PdAuAgBi in No. 166, at 5 gigapascals by PET-MAD-S 1.6 (machine-learned potential) → volume 18.5 Å³ per atom
HfZrO4 in No. 119 by PBE → volume 14.4 Å³ per atom
MnHgS2 in No. 115 by PBE (remark: not the ground state) → elastic constant C44 22.61 GPa, largest spin moment on one atom 4.115 μB
SnGeSSe in Pmc21, +2% biaxial strain in the (001) plane, other dimensions held by optB88-vdW → calculated band gap 0.93 eV
NbSi4C5 in No. 160 by GFN1-xTB (tight binding) → calculated band gap 0.00 eV
cubic BaTiO3 in No. 221, +2.25% [110]/[001] shear strain by rigid-ion Morse (force field) → lowest optical phonon at the zone centre (negative if imaginary) 185.1 cm⁻¹
K3CrF7 in No. 127, magnetic ordering: ferromagnetic by r2SCAN → magnetic moment 0.18 μB per atom
SiGe in No. 40, +4.5% [001]/[010] shear strain by GFN1-xTB (tight binding) (remark: without LO-TO splitting) → highest zone-center phonon 429 cm⁻¹; vs experiment: Si0.5Ge0.5 (diamond-type random alloy, Fd-3m): highest zone-centre phonon = 490 cm⁻¹ (film, 300 K, Raman scattering)
Au3Sn in No. 221 by revPBE → calculated band gap 0.00 eV
Sn2GeSe6 in No. 162, (0001) plane strained biaxially by +2.4%, remaining dimensions unchanged by MACE-MPA-0+D3(BJ) (machine-learned potential) → energy relative to the unstrained cell 10.50 meV/atom, mean in-plane stress, positive in tension 2.698 GPa
Sr4Fe6O13 in No. 42 by PBE+U → largest spin moment on one atom 4.210 μB
ZnWO4, sheet by PBE → ionization energy 7.60 eV
Ca2ZnN2 in No. 139 by HSE06@PBE → calculated smallest direct gap 2.021 eV; vs experiment: smallest direct gap = 1.9 eV (crystalline Ca2ZnN2, powder)
PbZrO3 in No. 38 by GLLB-SC → electron effective mass 0.40 electron masses
CuGa2O4 in No. 227 by PBE (remark: not the ground state) → magnetic moment 0.00 μB per atom
Hf4C3N in R-3m, +1% biaxial strain in the (0001) plane, other dimensions held by r2SCAN → density of states within about 0.2 eV of the Fermi level 0.139 states/eV per atom